First-principles data

Crystal & Space group & experimental value & Functional & Remark & Longitudinal wave velocity of the polycrystalline aggregate [km s⁻¹] & Aggregate shear-wave velocity V$_S$ [km s⁻¹] & Debye temperature from elastic constants [K] \\
\hline
MgCdGe2P4 & I-4 & - & vdW-DF-cx & - & 5.335 & 2.897 & 339.0 \\
orthorhombic HfGeSn$_2$O$_8$ & #71 & - & PBE & - & 6.531 & 3.567 & 517.7 \\
Al4As3P & P-43m & - & PET-OMAD-S (machine-learned potential) & - & 5.959 & 3.314 & 390.6 \\
cubic Sn$_3$PbS$_4$ & #221 & - & r2SCAN & - & 4.218 & 2.369 & 268.2 \\
cubic AgLiS & #216 & - & PBE & - & 4.181 & 2.066 & 262.8 \\
zincblende cadmium(II) selenide & #216 & CdSe (P63mc): longitudinal speed of sound = 3.68 km/s (polycrystal, 295 K, ultrasonic pulse-echo), transverse speed of sound = 1.59 km/s, Debye temperature = 180 K & r2SCAN & - & 3.614 & 1.661 & 181.4 \\
monoclinic YInGaAlN$_4$ & #8 & - & PBEsol & - & 6.244 & 3.053 & 426.8 \\
cubic InN (indium mononitride) & #216 & InN (P63mc): Debye temperature = 660 K (calorimetric, fit over narrow temperature range, heat capacity Debye fit) & PBEsol & doubtful & 5.395 & 2.665 & 357.3 \\
zinc-blende GaAs & F-43m & longitudinal speed of sound = 5.24 km/s, transverse speed of sound = 3.35 km/s (single crystal, 300 K, piezoelectrically active shear mode), Debye temperature = 345 K (zincblende, 0 K, from elastic constants) & LDA & - & 4.996 & 2.916 & 342.6 \\
monoclinic AlIn$_2$Ga$_3$N$_6$ & #8 & - & GFN1-xTB (tight binding) & - & 5.183 & 2.754 & 378.9 \\
monoclinic ordered In$_{0.25}$Ga$_{0.5}$Al$_{0.25}$Sb$_{0.25}$As$_{0.75}$ & #8 & - & PET-OMAD-S (machine-learned potential) & - & 4.377 & 2.441 & 275.0 \\
Al8As7P & P3m1 & - & SevenNet-l3i5 (machine-learned potential) & - & 5.655 & 3.033 & 353.9 \\
gallium(III) antimonide-I & - & longitudinal speed of sound = 4.26 km/s (298 K), transverse speed of sound = 2.52 km/s, Debye temperature = 266 K & PBEsol & - & 4.055 & 2.339 & 252.9 \\
rocksalt cadmium(II) sulfide & #225 & CdS (P63mc): longitudinal speed of sound = 4.5 km/s (single crystal, 300 K, piezoelectrically active mode); CdS (hexagonal, class 6mm, P63mc): transverse speed of sound = 1800 m/s (piezoelectrically stiffened shear mode v4D); CdS (wurtzite, P63mc): Debye temperature = 219 K (0 K) & LDA & - & 5.008 & 2.610 & 325.5 \\
B1 yttrium(III) nitride & - & - & WC & - & 7.570 & 4.625 & 625.5 \\
orthorhombic ordered In$_{0.75}$Ga$_{0.25}$Sb$_{0.5}$P$_{0.5}$ & #38 & - & MACE-MPA-0 (machine-learned potential) & - & 3.949 & 2.054 & 220.9 \\
zinc-blende SiGe & F-43m & - & rev-vdW-DF2 & - & 6.242 & 3.837 & 449.7 \\
3C-carborundum & #216 & longitudinal speed of sound = 11.2 km/s (cubic), Debye temperature = 1200 K (3C, 300 K); SiC (phase not stated): transverse speed of sound = 7.3 km/s & PBEsol & - & 12.10 & 7.630 & 1147 \\
monoclinic Al$_2$InNP$_2$ & #6 & - & MACE-MPA-0 (machine-learned potential) & - & 6.218 & 3.198 & 404.0 \\
triclinic Ga$_4$Al$_2$As$_5$P & #1 & - & MACE-MPA-0 (machine-learned potential) & - & 5.272 & 2.825 & 329.4 \\
monoclinic ordered Sn$_{0.6}$Si$_{0.1}$Ge$_{0.3}$ & #6 & - & PET-OMat-S (machine-learned potential) & - & 3.864 & 2.256 & 237.4 \\
rocksalt calcium monoselenide & #225 & - & PET-MAD-S 1.6+D3(BJ) (machine-learned potential) & - & 5.089 & 3.047 & 340.0 \\
AlGa5As4Sb2 & P1 & - & PET-OMat-S (machine-learned potential) & - & 4.525 & 2.662 & 297.5 \\
AlSb & F-43m & longitudinal speed of sound = 4.91 km/s, transverse speed of sound = 2.84 km/s, Debye temperature = 292 K & PET-OMAD-S+D3(BJ) (machine-learned potential) & - & 4.700 & 2.626 & 286.0 \\
orthorhombic In$_6$P$_4$SbAs & #21 & - & PET-OMAD-S (machine-learned potential) & - & 4.244 & 2.259 & 249.7 \\
Si3C & Imm2 & - & GFN1-xTB (tight binding) & - & 9.394 & 5.160 & 677.4 \\
Al5InP4As2 & Cm & - & PET-MAD-S 1.6+D3(BJ) (machine-learned potential) & - & 6.296 & 3.546 & 420.2 \\
rhombohedral Y$_2$HfB$_6$ & #166 & - & PBEsol & - & 8.044 & 5.217 & 764.4 \\
rocksalt sodium bromide & - & longitudinal speed of sound = 3.33 km/s (rock salt, 300 K, Hill average of single-crystal elastic constants, ultrasonic pulse), transverse speed of sound = 1.885 km/s (298 K), Debye temperature = 225 K (cubic, single crystal) & PBE & - & 3.318 & 1.895 & 207.8 \\
zincblende gallium monophosphide & - & longitudinal speed of sound = 6.32 km/s (298 K), transverse speed of sound = 3.75 km/s, Debye temperature = 446 K (300 K) & PET-OMat-S (machine-learned potential) & - & 5.941 & 3.526 & 422.3 \\
cubic Si$_7$C & #215 & - & GFN1-xTB (tight binding) & - & 8.736 & 4.753 & 592.6 \\
zincblende mercury(II) selenide & - & Debye temperature = 151 K (zincblende, from elastic constants, low-temperature limit) & PBE & - & 2.851 & 1.359 & 145.1 \\